Computed values

compound, space group, system, theory, remark, result, lab value
triclinic CrWZr10, "P-1, no. 2", -, r²SCAN, -, density 7.373 g/cm³; mean distance to the nearest neighbour 2.839 Å; lattice constant a 5.788 Å; lattice constant b 6.786 Å; lattice constant c 7.692 Å; mean distance from the Cr site to its 8 nearest neighbours 2.804 Å, -
orthorhombic Hf3N4O2Zr, "Amm2, no. 38", -, vdW-DF2, -, computed band gap 1.85 eV, -
orthorhombic BWO (Bi2WO6), "Aea2, no. 41", biaxially strained by -2% in the (100) plane, HSE06, -, volume 13.7 Å³ per atom, unstrained Bi2WO6 (Pca21): volume 13.55 Å³/atom (diffraction)
tetragonal AsLi2S4Tl, "I-42m, no. 121", biaxially strained by +1% in the (100) plane, HSE06, -, "computed smallest direct gap 2.543 eV; median energy of the optical transitions 6.782 eV; energy relative to the unstrained cell 0.495 meV/atom; mean in-plane stress, positive in tension 0.412 GPa", -
trigonal Mo2O8W, "P-3m1, no. 164", -, r2SCAN-L, -, computed band gap 0.00 eV, -
cubic IrMnMoTa, "P-43m, no. 215", -, PBEsol, -, energy relative to the F-43m order 18.27 meV/atom; shear modulus (Hill average) 90.73 GPa; Young's modulus (Hill average) 242.4 GPa; highest zone-centre vibration of the computed cell 252.3 cm⁻¹; Poisson's ratio (Hill average) 0.336; longitudinal speed of sound in a polycrystal 4.992 km/s, -
tetragonal Hg2S2SnTe, "I4/mmm, no. 139", -, LDA, -, density of states within about 0.2 eV of the Fermi level 0.282 states/eV per atom, -
tetragonal BiLaS, "P4/nmm, no. 129", -, PBEsol, "doubtful: the k-mesh, or the interpolation on it, may be too coarse", density of states within about 0.2 eV of the Fermi level 0.110 states/eV per atom, -
monoclinic BrCl3GaNa, "Cm, no. 8", "Cm ordering, 44% unlike pairs", PBEsol, -, energy relative to the P1 order -1.015 meV/atom, -
Ba3In2O6, I4/mmm, -0.8% biaxial strain in the (001) plane, SCAN0, -, computed band gap 3.18 eV, "unstrained Ba3In2O6 (tetragonal, I4/mmm): band gap 2.8 eV (powder)"
AgIn3P2Te2, P-4m2, -, PBEsol, -, elastic constant C44 25.52 GPa; Poisson's ratio (Hill average) 0.337; longitudinal speed of sound in a polycrystal 3.852 km/s; transverse speed of sound in a polycrystal 1.910 km/s; elastic Debye temperature 208.2 K, -
Zn2Si2As3Sb, C2, -, r²SCAN, without LO-TO splitting, highest zone-center phonon 385 cm⁻¹, -